Calculations on CaMg3Se4 in Pm-3m with r2SCAN yield a mean atomic volume of 22.0 Å3/atom.

In the lab, Cs3AlF6 (Fm-3m) shows a volume of 20.26 Å³/atom (diffraction). Calculations on cubic Cs3AlF6 with r2SCAN yield a mean atomic volume of 19.9 Å3/atom.

With PBE, we obtain for Pb4SSeTe2 in Pmm2 a mean atomic volume of 31.9 Å3/atom.

In experiments on HgTe (F-43m), the volume is 33.85 Å³/atom (diffraction). With PET-MAD-S 1.6 (machine-learned potential), we obtain for zincblende HgTe a mean atomic volume of 35.6 Å3/atom.

With PBEsol, we obtain for PbSnSeTe in R3m a mean atomic volume of 29.7 Å3/atom.

With PET-MAD-S 1.6+D3(BJ) (machine-learned potential), we obtain for GaAl5N6 in Cm a mean atomic volume of 10.5 Å3/atom.

With MACE-MPA-0 (machine-learned potential), we obtain for Cs2Tl2BrCl5 in I4mm a mean atomic volume of 37.6 Å3/atom.

With PBEsol, we obtain for TiSi in Cmmm a mean atomic volume of 14.1 Å3/atom.

Calculations on SrCeO3 in P3m1 with PBE yield a mean atomic volume of 15.7 Å3/atom.

With r2SCAN, we obtain for BaSrZrTiO6 in F-43m a mean atomic volume of 13.4 Å3/atom.

With PBEsol, we obtain for CoCu3 in Pm-3m a mean atomic volume of 11.1 Å3/atom.

Calculations on ZrNi4As2 in P4_2/mnm with PET-OMat-S (machine-learned potential) yield a mean atomic volume of 13.4 Å3/atom.

With optB88-vdW, we obtain for In4Ga2TeSe5 in Cm a mean atomic volume of 30.6 Å3/atom.

With GFN1-xTB (tight binding), we obtain for Al2PAs in R3m a mean atomic volume of 21.5 Å3/atom.

With PBEsol, we obtain for Ga2Al2P3As in Pm a mean atomic volume of 20.9 Å3/atom.

With r2SCAN, we obtain for Pb2TeS in P4/mmm a mean atomic volume of 31.1 Å3/atom.

Calculations on CuNiAl2 in P4/mmm with LDA yield a mean atomic volume of 11.8 Å3/atom.

Calculations on SnZrS4 in P2/m with PBE+D3(BJ) yield a mean atomic volume of 22.3 Å3/atom.

Calculations on Cs2ScInF6 in Fm-3m with PET-MAD-S 1.6 (machine-learned potential) yield a mean atomic volume of 20.3 Å3/atom.

Calculations on MgCdZn2O4 in Amm2 with MACE-MPA-0 (machine-learned potential) yield a mean atomic volume of 14.1 Å3/atom.

Calculations on In2Ga4As5N in Cm with PBE yield a mean atomic volume of 23.2 Å3/atom.

Calculations on In6P4SbAs in Cm with r2SCAN yield a mean atomic volume of 27.6 Å3/atom.

Calculations on Li2AsPSe4 in P1 with PET-MAD-S 1.6 (machine-learned potential) yield a mean atomic volume of 22.3 Å3/atom.

Calculations on In2GaAs3 in Cm with PBEsol yield a mean atomic volume of 26.3 Å3/atom.